DFT results

r²SCAN gives HfZrMo4O16 in Pm (+0.8% biaxial strain in the (001) plane) an a-axis lattice constant of 7.374 angstrom, a b of 5.938 angstrom, a lattice parameter c of 9.119 angstrom, a mass per unit volume of 3.783 g cm⁻³, a mean nearest-neighbor separation of 1.785 angstrom and a shortest bond length from Mo to its first coordination sphere of 1.695 angstrom.
MACE-MPA-0 (machine-learned potential) predicts that FeHf<sub>3</sub> in P4/mmm, No. 123 has a wavenumber of the lowest-lying optical phonon at the Brillouin zone centre (negative if imaginary) of 68.56 1/cm.
PET-OMAD-S (machine-learned potential) predicts that Cd<sub>2</sub>MgS<sub>3</sub> in P3m1, No. 156 has a volume of 24 A^3/atom.
Experimentally, unstrained PbCsBr3 (Pnma) has a volume of 39.83 Å³/atom (diffraction). GGA-PBEsol predicts that orthorhombic PbCsBr<sub>3</sub> (-2.4% strain applied along the [010] axis) has a volume of 36 A^3/atom.
SevenNet-0 (machine-learned potential) predicts that TaRh3 in P63/mmc has a single-crystal elastic constant C44 of 34.89 GPa, a Poisson's ratio (Voigt–Reuss–Hill average) of 0.417, a polycrystalline longitudinal elastic wave velocity v<sub>l</sub> of 4.740 km s⁻¹, a polycrystalline transverse sound velocity of 1.784 km s⁻¹ and a Debye temperature (elastic) of 244.7 K.
SevenNet-0 (machine-learned potential) predicts that InCuPtHf in F-43m, No. 216 has a wavenumber of the lowest-lying optical phonon at the Brillouin zone centre (negative if imaginary) of 63.95 1/cm.
r²SCAN predicts that SnIr in R-3m, No. 166 has a formation enthalpy of 0.1 eV per atom.
rev-vdW-DF2 gives ordered ZrNBr<sub>0.25</sub>Cl<sub>0.25</sub>I<sub>0.5</sub> in C2, No. 5 a volume of 23 A^3/atom.
PET-OMat-S (machine-learned potential) gives Cu<sub>3</sub>Pt<sub>2</sub>Co in Pmmm, No. 47 a formation enthalpy of -0.1 eV per atom.
PBEsol+DMFT predicts that Co<sub>8</sub>Fe in I4/mmm, No. 139 has a highest long-lived on-site d-electron moment in the paramagnetic (PM) phase of 1.952 Bohr magnetons and a max. d-shell μ<sub>inst</sub> of 2.465 Bohr magnetons.
r2SCAN+D3(BJ) predicts that TiW3S7Se in P3m1 has a mass per unit volume of 6.763 g cm⁻³, a mean nearest-neighbor separation of 2.419 angstrom, an a-axis lattice constant of 3.219 angstrom, a lattice parameter c of 24.70 angstrom and a mean Ti-site bond distance (CN = 6) of 2.402 angstrom.
r²SCAN gives Sn<sub>4</sub>ZnCu<sub>3</sub>La<sub>2</sub> in P-4m2, No. 115 (under biaxial strain of +1.5% in the (001) plane, other dimensions fixed) an electronic density of states near the Fermi level (within about 0.2 eV) of 0.285 states/eV per atom, an E<sub>strained</sub> − E<sub>unstrained</sub> of 4.867 meV/atom and a mean biaxial stress (tension positive) of 2.512 GPa.
In experiments on unstrained V2O3 (phase not stated), the band gap is 0.66 eV (low-temperature insulating phase). HSE gives karelianite (V<sub>2</sub>O<sub>3</sub>) (+3% [11-20] uniaxial strain, lateral dimensions fixed) (remark: doubtful) a calculated VBM–CBM gap of 0.9 eV.
HSE06+D3 predicts that C2N4O4Te3 in C2/c (+3% uniaxial strain along [100]) has a maximum first-shell N–neighbour separation r<sub>max</sub> of 1.897 angstrom.
PET-OMat-S (machine-learned potential) gives Ga<sub>2</sub>PdAu<sub>2</sub>La in P-3m1, No. 164 a formation enthalpy of -0.7 eV per atom.
When ZnSe (F-43m) is measured, the volume is 22.55 Å³/atom (diffraction). Stillinger-Weber (force field) gives ZnSe in P6<sub>3</sub>mc, No. 186 a volume of 23 A^3/atom.
TASK predicts that Al<sub>4</sub>B<sub>3</sub>As<sub>7</sub> in Imm2, No. 44 has a calculated E<sub>g</sub> (direct) of 1.475 eV.
HSE gives TaU<sub>2</sub> in I4/mmm, No. 139 a calculated VBM–CBM gap of 0.0 eV.
HSE gives WNbNaO<sub>6</sub> in P-42<sub>1</sub>m, No. 113 (+1% (001) biaxial strain) a calculated E<sub>g</sub> (direct) of 3.921 eV, an E<sub>strained</sub> − E<sub>unstrained</sub> of 2.026 meV/atom and a mean biaxial stress (tension positive) of 2.874 GPa.
r²SCAN gives Zn<sub>3</sub>AuPdNi in I4/mmm, No. 139 an a-axis lattice constant of 3.962 angstrom, a lattice parameter c of 20.93 angstrom, a mass per unit volume of 11.28 g cm⁻³, a mean nearest-neighbor separation of 2.594 angstrom, a shortest bond length from Zn to its first coordination sphere of 2.488 angstrom and a maximum first-shell Zn–neighbour separation r<sub>max</sub> of 3.010 angstrom.
Experiment gives C2H2N6O4 (P21/c) a = 9.213, b = 7.761, c = 10.18 Å (single crystal, 293 K, single-crystal X-ray diffraction, on the paper's own axes). r2SCAN+D3(BJ) predicts that C<sub>2</sub>H<sub>2</sub>N<sub>6</sub>O<sub>4</sub> in P2<sub>1</sub>/c, No. 14 (pressure: 2 GPa) has an a-axis lattice constant of 8.572 angstrom, a b of 7.549 angstrom, a lattice parameter c of 9.575 angstrom, a mass per unit volume of 2.095 g cm⁻³, a mean nearest-neighbor separation of 1.220 angstrom and a shortest bond length from C to its first coordination sphere of 1.084 angstrom.
GGA-PBEsol gives Co<sub>2</sub>HfMg in Fm-3m, No. 225 a wavenumber of the lowest-lying optical phonon at the Brillouin zone centre (negative if imaginary) of 193.8 1/cm.
GGA-PBEsol gives SnRuLa<sub>3</sub> in Pm-3m, No. 221 a calculated VBM–CBM gap of 0.0 eV.
In the lab, UCu2Ge2 (I4/mmm) shows a saturation moment per atom of 0.348 μB (single crystal, 2 K, SQUID magnetometry). LDA gives UCu2Ge2 in I4/mmm a magnetic moment per atom of 0.5 μB per atom.